DFT results

Within r2SCAN, a nanosheet of Hf₂ZrPtS₈ is found to have an E_vac − E_VBM of 6.52 eV.
A (0 1 0)-oriented surface of GeSi₅ (Imm2) (film thickness: 17.4 Å, termination: H) was studied in PBE+D2, where its E_vac − E_VBM equals 4.55 eV.
A (112̄0)-oriented surface of GaAlBAs₃ (P3m1) (d_slab = 5.8 Å) was studied in revPBE, where its E_vac − E_VBM equals 4.49 eV.
In experiments on the (110) surface of AlSb (F-43m), the ionisation energy is 5.22 eV ((110) face). A (1 1 0)-oriented surface of AlSb (d_slab = 4.4 Å) was studied in PBE, where its E_vac − E_VBM equals 5.13 eV.
Neutral S on the Ga site (SGa) in a sheet of GaS (36-site supercell) was studied in PBE (remark: doubtful), where its E_vac − E_VBM equals 6.07 eV.
A nanosheet of Hg₃AsSe₃SI (P6₃mc) (2-layer stack) was studied in PBE+D3(BJ) (remark: doubtful), where its E_vac − E_VBM equals 5.26 eV.
Within PBE, a (1 0 0)-oriented surface of Cd₂ZnSSe₂ (I4̄m2) (d_slab = 10.5 Å) is found to have an E_vac − E_VBM of 5.70 eV.
Within r2SCAN, a (112̄0)-oriented surface of Mg₃STe₂ (P3m1) (d_slab = 8.7 Å) is found to have an E_vac − E_VBM of 6.09 eV.
Within HSE06, the (010) surface of Ge2Sb2Te5 (Cm) (12.2 Å film) is found to have an E_vac − E_VBM of 4.84 eV.
The (11-20) surface of ZnGeN2 (R3m) (6.4 Å film) was studied in LDA, where its E_vac − E_VBM equals 5.95 eV.
Within HSE06@PBE, a (0 1 0)-oriented surface of Pb₃Se₂Te (P2₁/m) (d_slab = 4.4 Å) is found to have an E_vac − E_VBM of 5.11 eV.
A (1 1 0)-oriented surface of chalcopyrite ZnSnAs₂ (I4̄2d) (d_slab = 10.3 Å) was studied in SCAN, where its E_vac − E_VBM equals 5.04 eV.